Computed values

NaBH8O7 [P-1] / PBE+D3(BJ) / formation energy -1.28 eV per atom [measured: formation enthalpy = -504.8 kcal/mol (298 K)]
Sn2GeSi [P3m1], at 3 GPa / RPBE (remark: without LO-TO splitting) / highest zone-center phonon frequency 340 cm⁻¹
MoSSe [No. 187], ordering with P-6m2 symmetry, 30% of pairs unlike / PBEsol / calculated band gap 0.64 eV [measured: MoSSe (Janus 1H monolayer, P3m1): optical gap = 1.75 eV (monolayer, 77 K, photoluminescence)]
Ga2AlPAs2 [No. 156], -1.5% isotropic strain within the (11-20) plane / PBEsol / lowest optical phonon at the zone centre (negative if imaginary) 52.96 cm⁻¹
TiS2 (titanium disulfide), two-dimensional (2D) nanosheet / PBE (remark: doubtful: it includes the strain energy of another functional's geometry) / formation energy -1.29 eV per atom
InGa5Te6, two-dimensional (2D) nanosheet, biaxial strain ε_∥ = -1.2% / PBE0@PBE / calculated smallest direct gap 2.711 eV
VO2(B) [C2/m], +3.6% shear strain between [010] and [001] / PBE / density of states within about 0.4 eV of the Fermi level 0.384 states/eV per atom / spin polarisation near the Fermi level 95.17 % / largest spin moment on one atom 1.269 μB
rutile iron(II) fluoride [No. 136], uniaxial strain ∥ [001]: +1%, transverse dimensions constant / r2SCAN0 / net magnetic moment 0.00 μB per atom [measured: FeF2 (amorphous): saturation moment per atom = 1.3 μB (film, approximate; saturated at high field, below 21 K, magnetization)]
TlBiSe2 (thallium bismuth selenide) [No. 166] / r2SCAN / volume 30.2 Å³ per atom
Li2NbO2 [C2/m] / PBEsol / density of states within about 0.4 eV of the Fermi level 0.195 states/eV per atom
Ca5CdO6 [No. 8], +1.5% uniaxial deformation along [100] / PBE0+D4 / calculated band gap 4.51 eV
HAlO2 [No. 59] / HSE06@PBE / calculated band gap 6.85 eV
ScBN2 [No. 187], fixed AlBN2 cell / rev-vdW-DF2 / mean distance to the nearest neighbour 1.665 Å / mean distance from the Sc site to its 3 nearest neighbours 1.665 Å
ZrW3S8 [No. 25] / GFN1-xTB (tight binding) (remark: doubtful: it relaxed to a cell whose proportions differ from the given one's by over 8%) / density of states within about 0.4 eV of the Fermi level 0.279 states/eV per atom / shear modulus (Hill average) 27.44 GPa / Young's modulus (Hill average) 71.25 GPa / Poisson's ratio (Hill average) 0.298
Ba2TiRuO6 [No. 123], -3% isotropic strain within the (001) plane / r2SCAN / net magnetic moment 0.19 μB per atom
MgCdZnO3 [P21] / PBEsol (remark: doubtful: it relaxed to a cell whose proportions differ from the given one's by over 8%) / transverse speed of sound in a polycrystal 2.385 km/s / elastic Debye temperature 340.2 K